{"formula": "Sc2Hf8Sn2N9", "sg": "R-3m", "xc": "DFT (r2SCAN)", "atomic volume [Å^3/atom]": 13.2}
{"formula": "Nb2Re", "sg": "P-3m1, #164", "xc": "DFT (r2SCAN)", "atomic volume [Å^3/atom]": 16.6}
{"formula": "BaPdPt2", "sg": "R-3m, #166", "xc": "DFT (r2SCAN)", "atomic volume [Å^3/atom]": 20.3}
{"formula": "WIr", "sg": "P2/m", "xc": "DFT-PBEsol", "atomic volume [Å^3/atom]": 14.8, "observed": "WIr (Pmma): volume = 14.78 Å³/atom (diffraction)"}
{"formula": "Rh3GaSb", "sg": "P4/nmm, #129", "xc": "DFT (r2SCAN)", "atomic volume [Å^3/atom]": 16.3}
{"formula": "ordered Mg0.75Zn0.25Sc2Se4", "sg": "P-4m2, #115", "xc": "DFT (r2SCAN)", "atomic volume [Å^3/atom]": 24.6}
{"formula": "Hf3Co4Si4", "sg": "Immm, #71", "xc": "DFT (r2SCAN)", "atomic volume [Å^3/atom]": 13.7}
{"formula": "PdSiB2O6", "sg": "I-42d, #122", "xc": "r2SCAN+rVV10", "atomic volume [Å^3/atom]": 10.7}
{"formula": "Zr2AgZn", "sg": "Fm-3m", "xc": "DFT (r2SCAN)", "atomic volume [Å^3/atom]": 19.5}
{"formula": "BeB2O4", "sg": "R-3, #148", "xc": "DFT (r2SCAN)", "atomic volume [Å^3/atom]": 7.1}
{"formula": "MnFeSi", "sg": "Pnma, #62", "xc": "DFT (r2SCAN)", "atomic volume [Å^3/atom]": 12.2}
{"formula": "CrTi2O6", "sg": "P4_2/mnm, #136", "xc": "DFT (r2SCAN)", "atomic volume [Å^3/atom]": 10.1}
{"formula": "Pd6InBi11", "sg": "Cm, #8", "xc": "DFT (r2SCAN)", "atomic volume [Å^3/atom]": 25.4}
{"formula": "Mn(SeO3)(SeO4)", "sg": "P-3, #147", "xc": "r2SCAN+U+rVV10", "atomic volume [Å^3/atom]": 12.8}
{"formula": "TaWMoRe", "sg": "F-43m", "xc": "DFT (r2SCAN)", "atomic volume [Å^3/atom]": 15.9}
{"formula": "GaSnTaO6", "sg": "P4_2nm, #102", "xc": "hybrid DFT (HSE06)", "atomic volume [Å^3/atom]": 11.2}
{"formula": "ordered Sr0.5Ca0.5UO4", "sg": "P2/m, #10", "xc": "DFT (r2SCAN)", "atomic volume [Å^3/atom]": 13.2}
{"formula": "YNi2Cu3", "sg": "P6/mmm, #191", "xc": "DFT (r2SCAN)", "atomic volume [Å^3/atom]": 13.9}
{"formula": "Ag3Al2Si3BO12", "sg": "P2_1, #4", "xc": "hybrid DFT (HSE06)", "atomic volume [Å^3/atom]": 12.4}
{"formula": "Mg4NbRh4Ga", "sg": "R-3m, #166", "xc": "DFT (r2SCAN)", "atomic volume [Å^3/atom]": 15.5}
{"formula": "HgCd5Te2Se4", "sg": "C2, #5", "xc": "r2SCAN+rVV10", "atomic volume [Å^3/atom]": 30.4}
{"formula": "Hg2ZnGeTe4", "sg": "I-42m, #121", "xc": "r2SCAN+rVV10", "atomic volume [Å^3/atom]": 33.7}
{"formula": "Y3ZnPO3F2", "sg": "P4/nmm, #129", "xc": "DFT (r2SCAN)", "atomic volume [Å^3/atom]": 14.5}
{"formula": "CsPt3In5Ga", "sg": "P-3m1, #164", "xc": "r2SCAN+rVV10", "atomic volume [Å^3/atom]": 26.4}